Simulation summary

## monoclinic Ga3AlPAs3 (#8)
AM05 results
calculated bandgap: 0.95 eV

## rhombohedral ordered Ga0.5Al0.5Sb (#160), uniaxially strained by -1.5% along [11-20]
DFT-PBEsol results
avg. transverse strain εT: 0.371 %

## TaNb2BiO10 (P-4)
DFT-PBEsol results
calculated minimum direct band gap: 0.893 eV

## CdMnCl4, 2D sheet, +2% in-plane uniaxial strain perpendicular to the shortest lattice vector, other dimensions fixed
PET-OMat-S (machine-learned potential) results
strain energy: 1.541 meV per atom
uniaxial stress (tension positive): 0.574 N/m

## rock-salt AlAs
GFN1-xTB (tight binding) results
volume per atom: 16.6 A^3/atom
experimental value: AlAs (F-43m): volume 22.67 Å³/atom (diffraction)

## Fe3Co2Ni7 (Pmmm)
EAM (force field) results
volume per atom: 11.1 A^3/atom

## FeB-type TiSi (Pnma), -1.5% uniaxial strain along [100]
PET-MAD-S 1.6 (machine-learned potential) results
volume per atom: 14.7 A^3/atom

## hexagonal ordered In0.5Ga0.5Se (#187)
SevenNet-l3i5+D3(BJ) (machine-learned potential) results
volume per atom: 27.2 A^3/atom